With PET-OMat-S (machine-learned potential), we obtain for Fe8Ag (I4/mmm) (-3.6% biaxial strain in the (001) plane) a strain energy per atom of 13.99 meV/atom and a mean in-plane normal stress in the tension-positive convention of -5.276 GPa.
Calculations on Sn3S (Pmm2) (biaxially strained by +3% in the (001) plane) with HSE06 yield a computed band gap of 0.00 eV.
Calculations on Au2ScAsSe4 (I-4) with r2SCAN yield a volume per atom of 27.1 A^3/atom.
Calculations on SrGaSiH (P3m1) (+2.4% biaxial strain in the (10-10) plane) with HSE06 yield a volume per atom of 19.5 A^3/atom. Experiment gives unstrained SrGaSiH (P3m1) a volume of 19.00 Å³/atom (diffraction).